{"formula": "ordered Hf0.5Zr0.5Si0.5Ge0.5O4", "sg": "I-4m2", "xc": "r2SCAN+D3(BJ)-ATM", "E_f [eV per atom]": -3.14}
{"formula": "IrY", "sg": "P6_3/mmc", "xc": "DFT (PBEsol)", "calculated density [g/cm³]": 10.48, "average nearest-neighbor distance [angstrom]": 2.748, "a-axis lattice constant [angstrom]": 4.430, "lattice constant c [angstrom]": 5.243, "average distance from the Y site to its 6 nearest neighbors [angstrom]": 2.874}
{"formula": "ordered Ga0.5Al0.5N", "sg": "P4/mmm", "xc": "r2SCAN meta-GGA", "lowest ω_opt(Γ) (< 0 if imaginary) [cm⁻¹]": 237.9, "directionally averaged lattice thermal conductivity κ_L at 300 K [W/(m·K)]": 27.82, "phonon thermal conductivity perpendicular to the c-axis at 300 K [W/(m·K)]": 28.91, "c-axis lattice thermal conductivity at 300 K [W/(m·K)]": 25.64, "lattice thermal conductivity (κ_xx + κ_yy + κ_zz)/3 at 300 K with one isotope per element [W/(m·K)]": 28.03}
{"formula": "AlGaSrS4", "sg": "P4/nbm", "xc": "r2SCAN meta-GGA", "electron effective mass [m_0]": 0.40}
{"formula": "SnGeBi2Te5", "sg": "R3m", "case": "+1.6% axial strain in the [1-100] direction", "xc": "HSE06 hybrid DFT", "theoretical E_gap [eV]": 0.35}
{"formula": "V2MoO8", "sg": "Cmm2", "case": "+2% biaxial strain in the (001) plane", "xc": "DFT (PBEsol)", "remark": "doubtful: two programs disagree under PBEsol", "theoretical E_gap [eV]": 0.66}
{"formula": "hexagonal Mn3Ge", "case": "-1.5% axial strain in the [0001] direction", "xc": "r2SCAN meta-GGA", "average DOS within approximately ±0.2 eV of the Fermi level [states/eV per atom]": 0.704, "spin polarization ratio near the Fermi energy [%]": -23.20, "largest single-site spin moment (m_max) [Bohr magnetons]": 3.536, "strain energy [meV per atom]": 1.685, "stress along the uniaxial loading direction (positive for tension) [GPa]": -2.652, "measured": "unstrained Mn3Ge (hexagonal, breathing kagome, P63/mmc): ordered moment = 2.2 μB (for Mn, 10 K, polarized neutron diffraction)"}
{"formula": "AlMo2VC2", "sg": "P6_3/mmc", "case": "lattice fixed to that of TiMo2AlC2", "xc": "r2SCAN meta-GGA", "average nearest-neighbor distance [angstrom]": 2.230, "average distance from the V site to its 6 nearest neighbors [angstrom]": 2.112}
{"formula": "NbCs3O4", "sg": "Imm2", "xc": "M06-HF", "theoretical direct band gap [eV]": 10.69}
{"formula": "InAgZn", "sg": "P4/nmm", "case": "lattice fixed to that of AuAgIn", "xc": "HSE06 hybrid DFT", "theoretical E_gap [eV]": 0.00}
{"formula": "ordered In0.2Ga0.8As0.4Sb0.6", "sg": "R3m", "xc": "MS-PBEl", "remark": "doubtful: it includes the strain energy of another functional's geometry", "E_f [eV per atom]": -0.18}
{"formula": "Mg4NaSb3", "sg": "P4/mmm", "case": "pressurized to 2 GPa", "xc": "HISS+SOC", "remark": "without LO-TO splitting", "top zone-centre optical mode [cm⁻¹]": 295}
{"formula": "ordered W0.75Mo0.25SO", "sg": "Pm", "case": "uniaxially strained by -3% along [100], zero transverse strain", "xc": "HISS", "theoretical E_gap [eV]": 1.67}
{"formula": "InPd2F8", "sg": "C2/m", "case": "-0.5% axial strain in the [010] direction", "xc": "r2SCAN meta-GGA", "maximum first-shell bond length around indium [angstrom]": 2.085, "strain averaged over the two transverse directions [%]": 0.178}
{"formula": "GaMgNO", "sg": "Pca2_1", "xc": "r2SCAN meta-GGA", "static dielectric constant ε_0": 7.8}
{"formula": "CdCuAs", "sg": "P6_3mc", "case": "lattice fixed to that of CuZnAs", "xc": "DFT (PBEsol)", "theoretical E_gap [eV]": 0.00}
{"formula": "epsilon-InAu3", "case": "-3% axial strain in the [001] direction", "xc": "HSE06 hybrid DFT", "theoretical E_gap [eV]": 0.00}
{"formula": "Ga8In3Cd", "sg": "P-4m2", "xc": "DFT (PBEsol)", "average DOS within approximately ±0.4 eV of the Fermi level [states/eV per atom]": 0.411, "highest phonon frequency at q = 0 for the cell used in the calculation [cm⁻¹]": 219.2}
{"formula": "Al2Mg2O5", "sg": "Ima2", "xc": "DFT (PBEsol)", "remark": "doubtful", "reciprocal of the direction-averaged inverse hole effective mass [m_0]": 1.354}
{"formula": "BaLi2O2", "sg": "P-3m1", "xc": "r2SCAN meta-GGA", "mean atomic volume [Å³ per atom]": 13.7}
{"formula": "InCrAg2O4", "sg": "C2/m", "xc": "HISS", "remark": "not the ground state", "net spin moment [μB/atom]": 0.00}
{"formula": "GaAuMg2Se4", "sg": "I-42m", "case": "pressurized to 6 GPa", "xc": "DFT (PBEsol)", "mean atomic volume [Å³ per atom]": 22.9}
{"formula": "ordered TiPdGe0.5Si0.5", "sg": "R3m", "case": "+1.2% (0001) biaxial strain", "xc": "r2SCAN meta-GGA", "remark": "doubtful", "average high-frequency dielectric constant": 19.83, "n_∞ (orientational average)": 4.453}
{"formula": "TiO2", "sg": "I-4", "case": "on the lattice of GeO2", "xc": "DFT (PBEsol)", "remark": "without LO-TO splitting", "top zone-centre optical mode [cm⁻¹]": 946, "measured": "unstrained TiO2 (rutile, P42/mnm): highest zone-centre phonon = 826 cm⁻¹ (single crystal, B2g mode)"}